Computed values

compound & symmetry & case & functional & remark & theoretical smallest direct gap [eV] & experimental value \\
\hline
Ba2NiPdO6 & R3 & - & HSE06 & - & 2.402 & - \\
C12H4F4Cl2Se2 & P-1 & - & HSE06+D3 & - & 2.681 & - \\
ordered GeSe0.5Te0.5 & P2_1/m & - & rev-vdW-DF2 & - & 0.279 & - \\
BaHOBr & P6_3mc & constrained to the SrHOBr lattice & PBEsol & - & 4.729 & - \\
C28H16N2 & C2/c & +3.6% shear strain between [010] and [001] & DD-r2SCANH & doubtful: the k-mesh, or the interpolation on it, may be too coarse & 2.796 & - \\
NaBiHf2O6 & C2/m & - & ωB97X & - & 8.889 & - \\
β-TaLi3O4 & C2/c & +2% axial strain in the [001] direction & GLLB-SC & - & 7.459 & unstrained TaLi3O4 (C2/c): smallest direct gap 4.85 eV (diffuse reflectance) \\
VMgSbO6 & Cm & - & HSE06 & - & 3.557 & - \\
Bi2Cu3K2Rb & R-3m & - & DD-PBE0+SOC & - & 1.613 & - \\
half-Heusler NiYSb & - & (001) plane strained biaxially by +0.8% & HSE06 & - & 1.475 & - \\
Ag3RbS2 & C2/m & - & SCAN & - & 0.646 & - \\
Sc4N2Te3 & Pnma & - & GW (G₀W₀@PBE) & - & 2.088 & - \\